Calculated properties

[HSE06@PBE] Hf3S5Se (space group P3m1): calculated band gap = 1.3 eV; vs lab value: Hf3S5Se (alloy, P-3m1): band gap 1.73 eV (300 K, optical absorption edge)